Q: What does DFT-HSE06 give for neutral indium on the aluminum site (site 4 of 5) in triclinic InAl₅P₂As₄ in P1, No. 1 (supercell of 24 atoms)?
A: The calculated largest energy gap near the Fermi level is 2.320 eV and the calculated HOMO-LUMO gap is 2.320 eV.

Task: estimate the DFT-PBEsol result for lithium substituting for ruthenium in tetragonal Ru₂Al₃ in I4/mmm, No. 139 (Li doping level: 25%).
Answer: density of electronic states g(E) within roughly 0.4 eV on either side of the Fermi level 0.358 states/eV per atom

Experiment gives undoped LuVO4 (I41/amd) a band gap of 3.87 eV (luminescence excitation spectra).
Q: What does DD-r2SCANH give for Sc substituting for Lu in zircon-type LuVO4 in I41/amd (1 in 8)?
A: The calculated largest energy gap near the Fermi level is 5.409 eV and the calculated HOMO-LUMO gap is 5.409 eV.

Q: What does DFT-PBEsol give for neutral gold on the indium site in cubic Au₃In₄ in I-43d, No. 220 (supercell size: 28 atoms, chemical potential limit: Au-rich)?
A: The defect formation enthalpy ΔHf is 0.1 eV.

Q: What does DFT-HSE06 give for a cubic NbW₂Mo(110) slab in F-43m, No. 216 (thickness t = 4.5 Å) (remark: doubtful: it includes the strain energy of another functional's geometry)?
A: The surface energy γ is 3.2 J m⁻².

Task: estimate the PET-OMat-S (machine-learned potential) result for tetragonal Ta₃NbSn₈ in P422, No. 89.
Answer: E_form 0.0 eV/atom

Task: estimate the SevenNet-l3i5 (machine-learned potential) result for an orthorhombic CsAgSe₄(001) slab in P2₁2₁2₁, No. 19 (thickness t = 13.9 Å).
Answer: surface energy γ 0.1 J m⁻²

Task: estimate the DFT-r2SCAN result for an orthorhombic CoPd₅(100) slab in Cmmm, No. 65 (thickness t = 7.6 Å).
Answer: electron work function 4.9 eV

Q: What does DFT-r2SCAN give for a tetragonal Mg₄ZnGa(110) slab in P4/mmm, No. 123 (thickness t = 9.2 Å)?
A: The surface energy γ is 0.7 J m⁻².

Task: estimate the DFT-r2SCAN result for a tetragonal TiMnSb(100) slab in P4/nmm, No. 129 (thickness t = 4.1 Å) (remark: doubtful: it includes the strain energy of another functional's geometry).
Answer: surface energy γ 1.6 J m⁻²

Task: estimate the r2SCAN+D3(BJ) result for monoclinic ZrTe₂S in P2₁/m, No. 11.
Answer: mass density 6.098 g/cm3, average nearest-neighbour interatomic distance 2.713 Å, a-axis length 5.445 Å, unit-cell parameter b 3.830 Å, cell length c 10.08 Å and conventional unit cell angle β 101.3 deg

Q: What does PBEsol+DMFT give for monoclinic CaFe₄Al₈ in C2/m, No. 12?
A: The largest paramagnetic-state d-shell local moment at long times is 1.006 μ_B and the largest instantaneous d-shell moment m_inst is 1.921 μ_B.

Q: What does r2SCAN-L give for rhombohedral SrNiF₆ in R-3m, No. 166 (remark: doubtful: it includes the strain energy of another functional's geometry)?
A: The E_form is -2.6 eV/atom.

Task: estimate the DFT-PBEsol result for a neutral niobium-site vacancy (site 4 of 5) in tetragonal TaNb₁₄Rh in P4/mmm, No. 123 (supercell of 32 atoms).
Answer: density of electronic states g(E) within roughly 0.4 eV on either side of the Fermi level 1.021 states/eV per atom

Task: estimate the PET-OMat-S (machine-learned potential) result for monoclinic Mg₂Ge₂PSb₂As in C2, No. 5.
Answer: transverse sound velocity vt of the polycrystalline aggregate 2.247 km s⁻¹ and Debye temperature from elastic constants 246.5 K

Q: What does vdW-DF3-opt2 give for a monoclinic In₂ZrTe₃(010) slab in C2/m, No. 12 (thickness t = 12.8 Å)?
A: The surface energy γ is 0.6 J m⁻².